First-principles data

## ordered As$_2$Se$_{1.5}$Te$_{1.5}$ in Cm, -1% (100) biaxial strain
GW (G0W0@r2SCAN) results
calculated band gap: 0.76 eV
observed: unstrained As2Se1.5Te1.5 (alloy, amorphous): optical gap = 0.94 eV (optical absorption edge)

## Zr-Ti-Rh compound Zr$_2$TiRh$_9$ in P$\bar{3}$m1
DFT-PBEsol results
density of states within about 0.4 eV of the Fermi level: 0.893 states/eV per atom
shear modulus (Hill average): 129.6 GPa
Young's modulus (Hill average): 330.4 GPa
elastic constant C11: 442.4 GPa
elastic constant C12: 158.6 GPa
elastic constant C13: 132.3 GPa

## Nb-Zn-Ga compound NbZn$_2$Ga in P4/mmm
optB86b-vdW results
formation energy: -0.27 eV per atom

## Ga2TeS in R3m
DFT-HSE06 results
formation energy: -0.25 eV per atom

## SiBiSe3 in P-31m, on the lattice of SiBiTe3
PET-OMAD-S+D3(BJ) (machine-learned potential) results
remark: without LO-TO splitting
highest zone-center phonon: 525 cm⁻¹

## ordered Sn$_{0.25}$Ge$_{0.75}$S$_{0.5}$Se$_{0.5}$ in R3m, -1% (0001) biaxial strain
DFT-r2SCAN results
remark: doubtful: it relaxed to a cell whose proportions differ from the given one's by over 8%
lowest optical phonon at the zone centre (negative if imaginary): 37.29 cm⁻¹

## Cs$_2$SeI$_4$ in I4/mmm, +1.2% (001) biaxial strain
CHGNet 0.3.0+D3(BJ) (machine-learned potential) results
volume: 50.0 Å³ per atom

## AlZnMgCuS$_4$ in I$\bar{4}$
DFT-r2SCAN results
hole mass (harmonic mean over directions): 1.130 m_e
highest zone-centre vibration of the computed cell: 428.1 cm⁻¹
energy of mixing from CuZn2AlS4 and CuMg2AlS4 in the I-42m structure: 1.487 meV/atom

## rock-salt NaBr in Fm-3m, +2% uniaxial strain along [110]
DFT-PBEsol results
remark: without LO-TO splitting
highest zone-center phonon: 142 cm⁻¹
observed: NaBr (Fm-3m): highest zone-centre phonon = 135 cm⁻¹ (film, far-infrared transmission)

## Y2Ni4SnSi3 in Amm2
DFT-HSE06 results
calculated band gap: 0.00 eV

## magnesium lithium vanadium oxide (MgLiVO$_4$) in Cmcm, under 10 GPa
DFT-r2SCAN results
remark: without LO-TO splitting
highest zone-center phonon: 953 cm⁻¹

## TiSnS2Te2 in P3m1
mBEEF results
remark: doubtful: it includes the strain energy of another functional's geometry
formation energy: -0.60 eV per atom

## PtSnS$_2$Te$_2$ in P2/m, ε_[100] = -1.2%, uniaxial
rVV10 results
remark: doubtful: it relaxed to a cell whose proportions differ from the given one's by over 8%
density of states within about 0.2 eV of the Fermi level: 0.255 states/eV per atom
energy relative to the unstrained cell: 0.263 meV/atom
uniaxial stress, positive in tension: -0.267 GPa

## ordered In$_{0.2}$Ga$_{0.8}$P$_{0.4}$Sb$_{0.6}$ in R3m, under 2 GPa
DFT-PBEsol results
remark: without LO-TO splitting
highest zone-center phonon: 359 cm⁻¹

## ordered Mg$_{0.5}$Zn$_{0.5}$RhGa in P$\bar{3}$m1
DFT-HSE06 results
density of states within about 0.2 eV of the Fermi level: 0.324 states/eV per atom

## Rb2Cs2OIBr in #107
r2SCAN+D3(BJ)-ATM results
electron effective mass: 0.38 electron masses

## Ba-Au-Sn compound BaAu$_2$Sn$_2$ in P2$_1$/m
PET-OMat-S (machine-learned potential) results
volume: 27.2 Å³ per atom
observed: BaAu2Sn2 (P4/nmm): volume = 25.76 Å³/atom (273 K, diffraction)

## tungsten gallium carbide (W$_2$GaC) in R3m
DFT-HSE06 results
formation energy: 0.10 eV per atom

## potassium calcium hafnium sulfide (K$_2$CaHfS$_4$) in P2/m
DFT-r2SCAN results
electron effective mass: 0.59 electron masses

## Ba4LiZn in P4/mmm
DFT-PBEsol results
remark: without LO-TO splitting
highest zone-center phonon: 240 cm⁻¹

## Pt-Cu compound Pt$_7$Cu in Fm$\bar{3}$m
DFT-HSE06 results
remark: without LO-TO splitting
highest zone-center phonon: 208 cm⁻¹

## CaSb$_2$SnO$_6$ in R3
DFT-PBEsol results
volume: 15.7 Å³ per atom

## Mg$_3$Te$_2$S in Cm
HSE06+D3(BJ) results
volume: 27.6 Å³ per atom

## GaBNP in P3m1, under 4 GPa
PET-MAD-S 1.6 (machine-learned potential) results
mean lattice thermal conductivity at 300 K: 139.5 W/(m K)
lattice thermal conductivity across the c axis at 300 K: 164.4 W/(m K)
lattice thermal conductivity along the c axis at 300 K: 89.59 W/(m K)
mean lattice thermal conductivity at 300 K with a single isotope of each element: 150.4 W/(m K)